compound, symmetry, system, functional, remark, highest-frequency Γ mode without LO–TO splitting [cm^-1], observed
InGaAlN3, P3m1, -, PET-OMat-S (machine-learned potential), without LO-TO splitting, 742, -
CsAu3AsCl, P3m1, -, PBE, without LO-TO splitting, 249, -
TaGe, P63/mmc, -, PET-OMat-S (machine-learned potential), without LO-TO splitting, 285, -
SnPbSi₆, No. 160, -, r2SCAN, without LO-TO splitting, 452, -
WMo, No. 65, -2% biaxial strain parallel to (100), EAM (force field), without LO-TO splitting, 275, -
Cd₂HfPbO₆, No. 87, -, SevenNet-0 (machine-learned potential), without LO-TO splitting, 783, -
molybdenum diselenide, -, "nanosheet, +2.4% in-plane uniaxial strain perpendicular to the shortest lattice vector, other dimensions fixed", PBEsol, without LO-TO splitting, 352, -
Ge₃Si₃N₈, No. 5, -, MACE-MPA-0 (machine-learned potential), without LO-TO splitting, 890, -
gallium nitride, -, -, LDA, without LO-TO splitting, 720, "highest zone-centre phonon = 692 cm⁻¹ (300 K, inelastic x-ray scattering)"
GeSi₇, No. 25, -, Tersoff (force field), without LO-TO splitting, 531, -
BaHfAu₈Sb₄, No. 12, -, PET-OMAD-S (machine-learned potential), without LO-TO splitting, 145, -
MgCdTe₂, No. 160, -0.75% biaxial strain parallel to (0001), PBEsol, without LO-TO splitting, 252, -
SiGe, No. 6, uniaxial strain ∥ [001]: -3%, GFN1-xTB (tight binding), without LO-TO splitting, 441, "Si0.5Ge0.5 (diamond-type random alloy, Fd-3m): highest zone-centre phonon = 490 cm⁻¹ (film, 300 K, Raman scattering)"
Ag3Cu2AuSn2, R3m, -, MACE-MPA-0 (machine-learned potential), without LO-TO splitting, 146, -
Au₄SSe, No. 38, -, PBE, without LO-TO splitting, 290, -
Pb2BiTaO6, P4/mmm, -, MACE-MPA-0 (machine-learned potential), without LO-TO splitting, 759, -